Heusler GaTiNi2 (Fm-3m)
functional: r2SCAN
root-mean-square Fermi velocity: 3.07 10⁵ m/s
plasma frequency along a: 4.11 eV
plasma frequency along b: 4.11 eV
plasma frequency along c: 4.11 eV

Ti2NbO6 (P42/mnm)
functional: r2SCAN
density: 4.81 g/cm³
energy above competing phases: 11 meV/atom
cohesive energy: 6.77 eV/atom
states at Fermi level: 0.32 per eV per atom

Ta2Nb3Mo2 (R-3m), (10-10) surface
functional: r2SCAN
surface energy: 2.91 J/m²

Chevrel-phase Mo3Se4
functional: r2SCAN
computed band gap: 0.00 eV
experimental value: band gap 0 eV (Chevrel phase, a metal, no gap)

rhombohedral Y3N2 (R-3m), (01-18) slab
functional: r2SCAN+D4
surface energy: 1.20 J/m²

chalcopyrite-type BeSiP2
functional: r2SCAN
shear modulus: 76 GPa
Young's modulus: 183 GPa

trigonal V3TiC2As2 (P3m1), (10-13) slab
functional: PBEsol
surface energy: 2.04 J/m²

orthorhombic BiSbO4 (Pnna), ion: Cu, by: interstitial, directions: 1
functional: r2SCAN (on a learned potential's structures, which DFT didn't relax again where its forces were small, with any size correction from that potential's own relaxations)
migration barrier for interstitial Cu along the easiest path: 0.648 eV

triclinic Zr3Lu4O12 (P-1)
functional: r2SCAN
volume: 12.8 Å³ per atom

Pd5HgSb (P4/mmm), (113) surface
functional: r2SCAN
surface energy: 1.21 J/m²

monoclinic Rh3Te4 (C2/m)
functional: r2SCAN
volume: 22.2 Å³ per atom

spinel Mg2GeO4
functional: r2SCAN+U
density: 4.39 g/cm³
energy above competing phases: -18 meV/atom
experimental value: density 4.389 g/cm³ (spinel, single crystal, 298 K)

monoclinic VCa2N3 (C2/c)
functional: HSE06
computed band gap: 2.74 eV

orthorhombic Y16Si31P (Fmm2)
functional: r2SCAN
net magnetic moment: 0.00 μB per atom

orthorhombic Co2VB4 (Immm)
functional: r2SCAN
bulk modulus: 311 GPa

hexagonal Zr7Hf (P-6m2)
functional: r2SCAN
mean surface energy of the equilibrium shape: 1.82 J/m²
share of the equilibrium shape on its main form of face: 44 %
flatness of the equilibrium shape: 1
elongation of the equilibrium shape: 1.07
sphericity of the equilibrium shape: 0.97
formation energy of a 5 nm particle: 0.340 eV per atom

monoclinic SnCu2S3
functional: B3LYP
formation energy: -0.45 eV per atom
experimental value: formation enthalpy -263.8 kJ/mol (powder, measured enthalpy of 2CuS + SnS reaction)

Al31Ge16AsTe16 (P2)
functional: r2SCAN
density: 3.98 g/cm³
energy above competing phases: 40 meV/atom
cohesive energy: 3.57 eV/atom

triclinic NbMnCa2O6 (P-1)
functional: r2SCAN+U
largest atomic moment: 3.32 μB
magnetisation: 0.00 T
lead of parallel spins over the best other order: -5.1 meV per magnetic atom

tetragonal CuCaF4 (I4/mcm), (001) slab
functional: r2SCAN+U+rVV10
surface energy: 0.85 J/m²

tetragonal GaZn2AgSe4 (I-42m)
functional: r2SCAN+rVV10
bulk modulus: 65 GPa

tetragonal Ag2SrSiS4 (I-42m)
functional: r2SCAN
formation energy: -1.02 eV per atom

tetragonal Mn4Ge (I4/m)
functional: r2SCAN
density: 6.82 g/cm³
cohesive energy: 3.49 eV/atom
states at Fermi level: 0.438 per eV per atom

beta-Mn-type Al2Mo3C, (110) slab
functional: RPBE
adsorption energy of O by RPBE: -1.312 eV